Formula, Space group, System, Theory, Cell volume per atom [Å³ per atom], expt.
rhombohedral NaNCO, R3m, pressure: 4 GPa, CHGNet 0.3.0 (machine-learned potential), 12.6, NaNCO (R3m) at ambient pressure: volume 13.93 Å³/atom (diffraction)
hexagonal tantalum(IV) sulfide, P-6m2, -, rev-vdW-DF2, 19.3, TaS2 (Fmm2): volume 35.06 Å³/atom (diffraction)
orthorhombic Ba5ZnCd5, Amm2, under biaxial strain of +2% in the (001) plane, r2SCAN, 36.3, -
orthorhombic Hf3GeN, Cmcm, under biaxial strain of +0.8% in the (100) plane, PET-MAD-S 1.6 (machine-learned potential), 16.3, -
triclinic BaSc2Se4O12, P-1, -, HSE06, 16.2, -
D022 TaPd3, I4/mmm, under biaxial strain of -0.5% in the (110) plane, PBEsol, 14.9, unstrained TaPd3 (I4/mmm): volume 15.01 Å³/atom (diffraction)
monoclinic Hf4Zr4CN, C2/m, -, PBEsol, 18.3, -
orthorhombic Hg3GeS2Se2, Cmmm, -, r2SCAN, 21.9, -